When In2GaSb3 (P3m1) is calculated with PET-OMAD-S (machine-learned potential), the formation energy per atom is -0.07 eV per atom.

We ran GGA-PBEsol on tetragonal titanium vanadium nitride TiVN₂ (P4/mmm, No. 123) and found that its length of lattice vector a is 2.925 angstrom, its cell length c is 4.145 angstrom, its ρ_calc is 5.937 g/cc, its ⟨d_NN⟩ is 2.068 angstrom and its smallest interatomic separation is 2.068 angstrom.

We ran GGA-PBEsol on a neutral Al-on-Rh antisite in IrRhAl2 (P4/mmm) (32-atom cell) and found that its density of electronic states g(E) within roughly 0.4 eV on either side of the Fermi level is 0.321 states/eV per atom.

When a nanosheet of 1T-SnSSe (1L nanosheet) is calculated with HSE06@PBE (remark: doubtful), the ionization potential is 6.77 eV.

We ran GGA-PBEsol on a neutral Al-on-Ru antisite in LaAlRu (Imma) (under +2.25% of biaxial strain in the (001) plane (on the ordered crystal's own axes), 24-atom cell) and found that its density of electronic states g(E) within roughly 0.4 eV on either side of the Fermi level is 0.694 states/eV per atom.

We ran GGA-PBEsol on a neutral Si-on-Sn antisite in SnSi3 (P-4m2) (32-atom cell, Si-rich) (remark: doubtful: it includes the strain energy of another functional's geometry) and found that its defect formation energy is 0.31 eV.

We ran PBE+D3(BJ) on neutral antisite gallium on the tellurium sublattice (site 2 of 2) in trigonal GaIn₅Te₂Se₄ (P3m1, No. 156) (36-atom simulation cell, with respect to the elemental phases) and found that its defect formation energy is 1.83 eV.

When CrBr3 (R-3) is measured, the optical gap is 1.68 eV (4.2 K, optical absorption). We ran r2SCAN+rVV10 on rhombohedral chromium bromide CrBr₃ (R-3, No. 148) and found that its calculated band gap E_g is 1.94 eV.

We ran r2SCAN+D3(BJ) on Sb substituting for Se (site 1 of 2) in Ga4TeSe2S (P3m1) (1 in 8) and found that its energy of substitution is 2.14 eV.

Measurements on undoped NaInO2 (R-3m) find a band gap of 3.9 eV (powder). When a substitutional lead impurity at the sodium site in rhombohedral sodium indium oxide NaInO₂ (R-3m, No. 166) (14.3% Pb doping) is calculated with mBJ, the calculated largest gap near E_F is 3.252 eV and the calculated energy gap between occupied and unoccupied states is 0.000 eV.

We ran PW91 on rhombohedral lanthanum yttrium scandium oxide La₂YScO₆ (R3, No. 146) (remark: doubtful: it includes the strain energy of another functional's geometry) and found that its enthalpy of mixing ΔH_mix from the R3 end members Y₃ScO₆ and La₃ScO₆ is -38.59 meV per atom.

We ran r²SCAN on a nanosheet of orthorhombic indium telluride In₂Te₅ (Cmc2₁, No. 36) (2-layer-thick film) and found that its ionization potential is 5.17 eV.

We ran PBE+D3(BJ) on beta-GaInO₃(100) surface (12.7-Å-thick slab) (remark: doubtful: it includes the strain energy of another functional's geometry) and found that its E_surf is 0.72 J/m2.

We ran GGA-PBE on orthorhombic iridium cobalt silicide IrCoSi₂(010) surface (Pmc2₁, No. 26) (18.6-Å-thick slab) (remark: doubtful) and found that its density of electronic states g(E) within roughly 0.2 eV on either side of the Fermi level is 0.375 states/eV per atom.

When cubic magnesium zinc oxide Mg₃ZnO₄ (Pm-3m, No. 221) is calculated with HSE06@PBE, the calculated largest gap near E_F is 4.007 eV and the calculated energy gap between occupied and unoccupied states is 4.007 eV.

In the lab, VF2 (P42/mnm) shows a volume of 12.44 Å³/atom (diffraction). When rutile-type VF₂ is calculated with SevenNet-l3i5 (machine-learned potential), the volume is 13.2 Å³ per atom.